Computed values

Q: What does PBE+D3(BJ) give for tetragonal BaAl$_{4}$ (space group I4/mmm) (P = 2 GPa)?
A: The density of states within about 0.2 eV of the Fermi energy is 0.239 states/eV per atom.

Task: estimate the PET-OMat-S (machine-learned potential) result for rhombohedral Co$_{3}$Ni$_{2}$Si$_{10}$ (space group R$\bar{3}$m).
Answer: minimum optical phonon frequency ω$_{min}$ at the Γ point (imaginary modes negative) 64.84 cm⁻¹

Q: What does r2SCAN+rVV10 give for monoclinic ordered GeS$_{0.25}$Se$_{0.5}$Te$_{0.25}$ (space group Pm) (uniaxial strain ∥ [100]: +1.5%, transverse dimensions constant)?
A: The calculated minimum vertical band gap is 1.061 eV.

Q: What does SevenNet-0 (machine-learned potential) give for WMnFe4 (space group P63mc)?
A: The G$_{Hill}$ is 72.33 GPa, the VRH-averaged elastic modulus E is 192.7 GPa, the C11 is 305.0 GPa, the C12 is 140.5 GPa, the C13 is 130.5 GPa and the C33 is 304.1 GPa.

Experiment gives AlN (F-43m) a smallest direct gap of 5.93 eV (film, spectroscopic ellipsometry).
Q: What does r2SCAN give for AlN (space group F-43m) (+2% uniaxial strain along [001], other dimensions held)?
A: The calculated minimum vertical band gap is 4.627 eV.

Q: What does MACE-MPA-0 (machine-learned potential) give for hexagonal Ti$_{6}$AlSiC$_{4}$ (space group P$\bar{6}$m2) (under biaxial strain of +2% in the (0001) plane)?
A: The strain energy per atom is 12.63 meV/atom and the avg. in-plane stress (+ = tension) is 7.839 GPa.

Q: What does PBEsol give for rhombohedral ordered Hg$_{0.5}$Zn$_{0.5}$S$_{0.5}$Se$_{0.5}$ (space group R3m) (uniaxial strain ∥ [0001]: -3.6%, transverse dimensions constant) (remark: without LO-TO splitting)?
A: The maximum zone-center phonon frequency (no LO-TO splitting) is 286 cm⁻¹.

Q: What does PBEsol give for InBN2 (space group R3m) (remark: doubtful)?
A: The mean high-frequency relative permittivity is 8.041.

Q: What does PBEsol give for LuScSi2O7 (space group C2) (+3% biaxial strain in the (001) plane)?
A: The CBM effective mass is 0.98 m0.

Q: What does r2SCAN give for trigonal Li$_{2}$AlGa$_{2}$As (space group P3m1)?
A: The density of states within about 0.2 eV of the Fermi energy is 0.177 states/eV per atom.

Q: What does SevenNet-l3i5 (machine-learned potential) give for CuScGaO4 (space group R3m)?
A: The mean atomic volume is 11.6 Å^3/atom.

Task: estimate the PBE+D3(BJ) result for ScIn2P2As (space group P-6m2) (at 4.5 GPa).
Answer: mean atomic volume 24.3 Å^3/atom

Q: What does PBEsol give for orthorhombic CSi$_{2}$O$_{6}$ (space group C222)?
A: The mean atomic volume is 11.6 Å^3/atom.

Q: What does PBE+U give for rhombohedral Bi$_{4}$CrCo$_{3}$O$_{12}$ (space group R3)?
A: The lattice parameter a is 5.586 angstrom and the c-axis length is 28.32 angstrom.

Task: estimate the PBEsol result for trigonal YScInN$_{3}$ (space group P3m1).
Answer: lattice parameter a 3.319 angstrom, c-axis length 7.942 angstrom, ρ 6.371 g/cm^3 and mean nearest-neighbour (NN) spacing 2.304 angstrom

Q: What does PBE+U give for hexagonal KSi$_{3}$VO$_{9}$ (space group P$\bar{6}$c2)?
A: The total magnetic moment per atom is 0.00 Bohr magnetons per atom.